Task: estimate the r2SCAN+U result for GdTiMoO₆ (space group Pmc2₁, #26).
Answer: compression modulus 177 GPa

Task: estimate the vdW-DF3-opt2 result for PtTeSe (space group P3m1, #156).
Answer: calculated band gap 0.0 eV

Q: What does r²SCAN give for a (31̄2̄1)-oriented Pd₃S₈ surface (space group R3̄, #148)?
A: The surface energy γ is 0.4 J/m2.

Q: What does HSE give for hexagonal Li₂O₂ (space group P6₃/mmc, #194)?
A: The calculated band gap is 4.4 eV.
In the lab, it shows an optical gap of 3.0 eV (powder, 295 K, UV/Vis diffuse reflectance).